First-principles data

Calculations on ordered Sc0.625Al0.375N (C2/m) with HSEsol yield a calculated energy gap of 1.51 eV.

With HSE06@PBE, we obtain for CdSnO2 (P4mm) a calculated energy gap of 1.13 eV.

With HSE06 hybrid DFT, we obtain for InTaAs2Cl2 (Pm) (-0.8% biaxial strain in the (001) plane) a calculated energy gap of 0.00 eV.

Calculations on ZnSiN2 (P3m1) (+1% uniaxial strain along [0001]) with HSE06@PBE yield a calculated energy gap of 2.19 eV.

Calculations on Rb2AgPO4 (P2_1/m) (at 9 GPa) with DFT (PBEsol) yield a calculated energy gap of 2.55 eV.

With r2SCAN+D3(BJ), we obtain for MoSnS4 (P-6m2) a calculated energy gap of 0.22 eV.

Calculations on HfSiO4 (P321) with PBE0 yield a calculated energy gap of 6.97 eV. As measured, HfSiO4 (amorphous) has a band gap of 6.0 eV.

With DFT (PBE), we obtain for Pd5PtGeSi2 (Amm2) a calculated energy gap of 0.00 eV.

Calculations on ordered Ga0.5In0.5N (P3m1) with GW (G0W0@PBE) yield a calculated energy gap of 0.90 eV. When Ga0.5In0.5N (alloy, wurtzite, P63mc) is measured, the band gap is 1.75 eV (film, 295 K, optical absorption).

Calculations on ordered HgBr0.5I0.5 (I4mm) with r2SCAN meta-GGA yield a calculated energy gap of 2.09 eV.

With DFT (PBE), we obtain for Sc3GaO6 (R3) a calculated energy gap of 4.22 eV.

With PBE0, we obtain for 1T-HfS2 (-3% biaxial strain in the (0001) plane) a calculated energy gap of 2.21 eV. In the lab, unstrained HfS2 (P-3m1) shows a band gap of 2.06 eV (20 K, transmittance and thermoreflectance).

Calculations on ordered Sc0.25In0.25Ga0.5N (Pm) (+4.5% uniaxial strain along [100], other dimensions held) with DFT (PBE) yield a calculated energy gap of 1.14 eV.

Calculations on HfSn3O8 (P-42m) (at 4 GPa) with HSE06@PBE yield a calculated energy gap of 3.52 eV.

With HSE06@PBE, we obtain for K3CO3F (R-3c) a calculated energy gap of 5.66 eV.

Calculations on ordered VSe0.5Te0.5 (P-6m2) with AM05 (remark: not the ground state) yield a calculated energy gap of 0.00 eV.